Computed values

Within PBE, Tl5RbCl5Br in Pmmm (-2.4% biaxial strain in the (001) plane) is found to have an atomic volume of 35.1 Å3/atom. Cu in Fm-3m was studied in PBE, where its average DOS within approximately ±0.2 eV of the Fermi level equals 0.304 states/eV per atom, its Fermi-surface average of vF equals 10.89 10⁵ m/s, its VRH shear modulus G equals 50.64 GPa, its VRH Young's modulus equals 135.8 GPa, its elastic stiffness constant C11 equals 176.6 GPa and its elastic stiffness constant C12 equals 124.4 GPa. As measured, Cu (Fm-3m) has a shear modulus of 46 GPa (298 K, annealed), a Young's modulus of 123 GPa (approximate value), a C11 of 168.3 GPa (single crystal, 298 K) and a C12 of 121.4 GPa (single crystal, 300 K).